First-principles data

1. ordered In0.5Al1.5NAs (P-4m2, no. 115): GGA-PBEsol C44 44.34 GPa, Poisson's ratio ν_H in the Hill approximation 0.304, H_V (empirical estimate) 7.478 GPa, longitudinal wave speed c_L in a polycrystal 6.106 km s⁻¹, speed of sound (shear waves, polycrystal) 3.238 km s⁻¹, elastic Debye temperature θ_D 423.9 K
2. B2NAs (P-4m2, no. 115): PET-OMAD-S (machine-learned potential) C44 167.9 GPa, Poisson's ratio ν_H in the Hill approximation 0.233, H_V (empirical estimate) 19.21 GPa, longitudinal wave speed c_L in a polycrystal 8.701 km s⁻¹, speed of sound (shear waves, polycrystal) 5.136 km s⁻¹, elastic Debye temperature θ_D 799.5 K
3. L12 YPt3 (Pm-3m): GGA-PBEsol C44 106.9 GPa, Poisson's ratio ν_H in the Hill approximation 0.309, longitudinal wave speed c_L in a polycrystal 4.328 km s⁻¹, speed of sound (shear waves, polycrystal) 2.277 km s⁻¹, elastic Debye temperature θ_D 296.4 K
4. ordered Sc0.5In0.5N (R-3m, no. 166): PET-OMat-S+D3(BJ) (machine-learned potential) C44 101.0 GPa, Poisson's ratio ν_H in the Hill approximation 0.244, longitudinal wave speed c_L in a polycrystal 7.251 km s⁻¹, speed of sound (shear waves, polycrystal) 4.218 km s⁻¹, elastic Debye temperature θ_D 609.1 K
5. ordered GaAs0.75Sb0.25 (I-42m, no. 121): PET-OMAD-S (machine-learned potential) C44 48.40 GPa, Poisson's ratio ν_H in the Hill approximation 0.244, H_V (empirical estimate) 5.562 GPa, longitudinal wave speed c_L in a polycrystal 4.489 km s⁻¹, speed of sound (shear waves, polycrystal) 2.613 km s⁻¹, elastic Debye temperature θ_D 298.9 K
6. Ru3Mo (Pm-3m, no. 221): CHGNet 0.3.0 (machine-learned potential) C44 66.59 GPa, Poisson's ratio ν_H in the Hill approximation 0.438, longitudinal wave speed c_L in a polycrystal 5.229 km s⁻¹, speed of sound (shear waves, polycrystal) 1.741 km s⁻¹, elastic Debye temperature θ_D 242.5 K
7. body-centered cubic barium, under 3 GPa: GGA-PBEsol C44 14.54 GPa, Poisson's ratio ν_H in the Hill approximation 0.286 [experiment: Ba (Im-3m) at ambient pressure: C44 9.5 GPa (300 K, inelastic neutron scattering); Ba (bcc, Im-3m) at ambient pressure: Poisson's ratio 0.28 (polycrystal, derived from measured elastic moduli)]
8. ordered Cd0.5Zn0.5O (R3m, no. 160): PET-OMAD-S (machine-learned potential) C44 19.21 GPa, Poisson's ratio ν_H in the Hill approximation 0.398, longitudinal wave speed c_L in a polycrystal 4.875 km s⁻¹, speed of sound (shear waves, polycrystal) 2.010 km s⁻¹, elastic Debye temperature θ_D 282.2 K
9. AuAg2Sn (P-6m2, no. 187): r²SCAN C44 6.66 GPa, direction-averaged ω_p 8.354 eV, Drude plasma frequency for light polarized in the basal plane 8.843 eV, ħω_p,c 7.276 eV, ρ_0λ averaged over transport directions 9.636 10⁻¹⁶ Ω m², (ρλ)_ab 8.510 10⁻¹⁶ Ω m²
10. rock-salt CaS (Fm-3m), at 3 GPa: GGA-PBE C44 34.04 GPa, Poisson's ratio ν_H in the Hill approximation 0.239, longitudinal wave speed c_L in a polycrystal 6.873 km s⁻¹, speed of sound (shear waves, polycrystal) 4.025 km s⁻¹, elastic Debye temperature θ_D 472.8 K
11. CaGaSiH (P3m1, no. 156): GGA-PBEsol C44 40.99 GPa, Poisson's ratio ν_H in the Hill approximation 0.197, longitudinal wave speed c_L in a polycrystal 5.838 km s⁻¹, speed of sound (shear waves, polycrystal) 3.587 km s⁻¹, elastic Debye temperature θ_D 463.1 K
12. alpha-LiGaO2 (R-3m): PET-OMAD-S (machine-learned potential) C44 44.79 GPa, Poisson's ratio ν_H in the Hill approximation 0.258, longitudinal wave speed c_L in a polycrystal 6.731 km s⁻¹, speed of sound (shear waves, polycrystal) 3.842 km s⁻¹, elastic Debye temperature θ_D 614.7 K [experiment: LiGaO2 (orthorhombic, class 2mm, Pna21): transverse speed of sound 3500 m/s (piezoelectrically stiffened shear mode v4D)]